PBEsol on HSE06 bands + SOC predicts that Be1 S2 Zn1 (space group P3m1) ((0001) biaxial strain, ε = -3%) has an electron mobility at 300 K (mean over directions) of 96.93 cm²/(V s), an electron mobility at 300 K (in the strained plane, on average) of 94.72 cm²/(V s), an electron mobility at 300 K (normal to the strained plane) of 101.3 cm²/(V s), a hole mobility at 300 K (mean over directions) of 65.02 cm²/(V s), a hole mobility at 300 K (in the strained plane, on average) of 77.70 cm²/(V s) and a hole mobility at 300 K (normal to the strained plane) of 39.67 cm²/(V s).
In the lab, unstrained Pt (Fm-3m) shows a plasma energy of 5.15 eV (Drude fit by eye to infrared optical constants). GGA-PBE predicts that Pt (sheared by +3.6% between the [110] and [001] axes) has a density of states within about 0.2 eV of the Fermi level of 1.731 states/eV per atom, a mean Fermi velocity of 4.330 10⁵ m/s, a Drude plasma energy (mean over directions) of 8.874 eV and a resistivity times mean free path, ρλ (mean over directions) of 3.599 10⁻¹⁶ Ω m².
PET-OMAD-S (machine-learned potential) gives Cu1 In1 Te2 (space group I-42d) (remark: without LO-TO splitting) a highest zone-center phonon of 182 cm⁻¹.
Experimentally, PbTe (Fm-3m) has a shear modulus of 23.1 GPa, a Young's modulus of 56 GPa (cubic, 293 K, polycrystal average from single-crystal data), a C11 of 107.2 GPa (altaite, 298 K), a C12 of 7.64 GPa (single crystal, 303.2 K) and a C44 of 13.43 GPa (altaite, 298 K). LDA gives B1 PbTe a shear modulus (Hill average) of 29.79 GPa, a Young's modulus (Hill average) of 74.39 GPa, an elastic constant C11 of 139.1 GPa, an elastic constant C12 of 4.46 GPa and an elastic constant C44 of 16.02 GPa.